{"compound": "Ge4S6Si", "space_group": "Cc, #9", "method": "HSE06", "calculated bandgap [eV]": 2.2}
{"compound": "AlB2Ti2", "space_group": "Cmmm, #65", "method": "r2SCAN", "calculated bandgap [eV]": 0.0}
{"compound": "Be3N3Ta", "space_group": "P-6m2, #187", "method": "HSE06", "calculated bandgap [eV]": 2.1}
{"compound": "Lu4C3", "space_group": "I-43d", "method": "HSE06", "calculated bandgap [eV]": 1.1}
{"compound": "Pb16PdZr15O48", "space_group": "R3", "method": "HSE06", "calculated bandgap [eV]": 3.1}
{"compound": "LiZnGeO2(BO3)", "space_group": "Pbam", "method": "TASK", "calculated bandgap [eV]": 4.6}
{"compound": "B2AsP", "space_group": "P-4m2", "method": "HSE06", "calculated bandgap [eV]": 1.6}
{"compound": "K3OSb", "space_group": "Cm, #8", "method": "G0W0 with spin-orbit coupling", "calculated bandgap [eV]": 2.1}
{"compound": "AsOSmZn", "space_group": "P4/nmm, #129", "method": "GW (G0W0@r2SCAN)", "remark": "4f levels left out", "calculated bandgap [eV]": 1.9, "lab value": "band gap = 1.9 eV (optical)"}
{"compound": "O5Ti2Tl2", "space_group": "C2/m, #12", "method": "HSE06", "calculated bandgap [eV]": 3.3}
{"compound": "spinel Li2Mn3NiO8", "method": "HSE06", "calculated bandgap [eV]": 3.1}
{"compound": "chalcopyrite magnesium silicon arsenide", "method": "HSE06", "calculated bandgap [eV]": 1.8, "lab value": "optical gap = 1.83 eV (at an unstated temperature)"}